Calculated properties

Compound, Symmetry, System, observed, Method, Calculated minimum direct energy gap [eV]
monoclinic PbZrO3, P21/m, -, -, r2SCAN+rVV10, 3.458
orthorhombic ordered Ga0.75Al0.25N, Amm2, +3% uniaxial strain parallel to [001], "Ga0.75Al0.25N (alloy, P63mc): band gap 3.95 eV (film, 106 nm, 300 K, spectroscopic ellipsometry)", HSE06, 3.371